DFT results

formula	space group	system	experimental value	functional	remark	result
AuLiCuPSe4	I-4	+0.5% uniaxial strain along [001]	-	r2SCAN	without LO-TO splitting	highest-frequency Γ mode without LO–TO splitting 383 1/cm
ordered BaS$_{0.25}$Se$_{0.75}$	P4/mmm, no. 123	-	-	PET-OMAD-S (machine-learned potential)	-	average volume per atom 34.5 Å^3/atom
LuCo$_{2}$Ge$_{2}$	I4/mmm, no. 139	uniaxial ε_[001] = +3%, ε$_{⊥}$ = 0	-	HISS	-	lowest ω$_{opt}$(Γ) (< 0 if imaginary) 100.7 1/cm
Ba$_{2}$Nb$_{2}$O$_{7}$	C2/m, no. 12	uniaxial strain ∥ [010]: +3%	-	r²SCAN+D3(BJ)	-	ε(0) 8.0
ScFe4Au	F-43m	-	-	HISS	-	net spin moment 1.74 μB per atom
lutetium vanadate	P2/c, no. 13	-	LuVO4 (I41/amd): band gap 3.79 eV (normal-incidence reflectance maximum)	LDA	-	calculated minimum direct energy gap 1.960 eV
CsRbMg2Sb2	P4mm	-	-	PBEsol	doubtful	ε(0) 12.5
Ta$_{3}$VPd$_{4}$	I4mm, no. 107	-	-	LDA	-	average DOS within approximately ±0.4 eV of the Fermi level 0.799 states/eV per atom